First-principles data

DFT-PBEsol gives VAgZnO$_4$ in I$\bar{4}$ a static dielectric constant ε$_0$ of 9.
DFT-PBEsol predicts that Mg$_3$PCl$_3$ in Pm$\bar{3}$m has a static dielectric constant ε$_0$ of 14.
DFT-r2SCAN predicts that ZnRb$_2$GeSe$_4$ in I$\bar{4}$2m has a static dielectric constant ε$_0$ of 8.
DFT-PBEsol predicts that AgSbF$_6$ in R$\bar{3}$ (at 3 GPa) has a static dielectric constant ε$_0$ of 5.
DFT-PBEsol predicts that CaGeTe2 in R-3m has a static dielectric constant ε$_0$ of 40.
DFT-PBEsol gives CdPbCaO$_2$Br$_2$ in Cm a static dielectric constant ε$_0$ of 18.
When unstrained Pb2O3 (P21/c) is measured, the static permittivity is 15 (powder, 300 K, dielectric measurement). DFT-r2SCAN predicts that Pb2O3 in P21/c (+1% uniaxial strain along [100]) has a static dielectric constant ε$_0$ of 27.
DFT-r2SCAN gives CsK2Cu3As2 in R-3m (at 8 GPa) (remark: doubtful) a static dielectric constant ε$_0$ of 11.
r2SCAN+D4 predicts that CuBSSe in I212121 has a static dielectric constant ε$_0$ of 10.
DFT-PBEsol gives In₂GaAlP₄ in P-4m2 (remark: doubtful) a static dielectric constant ε$_0$ of 13.
DFT-r2SCAN gives GaScZnSe$_3$Te in P1 (using the ZnAlGaSe$_3$Te cell parameters) a static dielectric constant ε$_0$ of 10.
DFT-PBEsol predicts that Al$_2$Cs$_2$P$_2$S in C2/m has a static dielectric constant ε$_0$ of 11.
PBEsol+U gives CuYS$_2$ in R$\bar{3}$m a static dielectric constant ε$_0$ of 10.
PBEsol+D3(BJ) gives BeBa$_2$N$_2$ in I4/mmm (-1.5% [100] uniaxial strain) (remark: doubtful) a static dielectric constant ε$_0$ of 37.
DFT-r2SCAN predicts that Rb$_2$SeBr$_4$ in I4/mmm has a static dielectric constant ε$_0$ of 7.
DFT-PBEsol predicts that Ag$_3$PS$_4$ in Pmn2$_1$ (+1% biaxial strain parallel to (100)) (remark: doubtful) has a static dielectric constant ε$_0$ of 10.
DFT-PBEsol gives SrBe2PAs in I4mm (remark: doubtful) a static dielectric constant ε$_0$ of 29.
DFT-PBEsol predicts that Ge$_2$Zn$_3$O$_5$ in Cm has a static dielectric constant ε$_0$ of 13.
DFT-r2SCAN gives Al$_2$LiNaSe$_4$ in I$\bar{4}$ a static dielectric constant ε$_0$ of 7.
r2SCAN+D3(BJ) gives MoBa$_3$O$_6$ in C2/m (-1% biaxial strain parallel to (010)) a static dielectric constant ε$_0$ of 42.
DFT-r2SCAN gives CdZnP$_4$ in Pc (+4.5% shear deformation between [010] and [001]) a static dielectric constant ε$_0$ of 10.
DFT-r2SCAN predicts that In$_2$Ba$_3$P$_4$ in C2/c has a static dielectric constant ε$_0$ of 19.
Experiment gives unstrained Zn2V2O7 (C2/c) a static permittivity of 9.67 (polycrystal, microwave dielectric measurement). DFT-r2SCAN gives α-Zn2V2O7 in C2/c (-1.5% uniaxial strain along [001]) a static dielectric constant ε$_0$ of 9.
DFT-r2SCAN predicts that Cd$_3$Ba$_3$SbAs$_2$H$_3$ in R3 (using the Ba$_3$Mg$_3$SbAs$_2$H$_3$ cell parameters) has a static dielectric constant ε$_0$ of 17.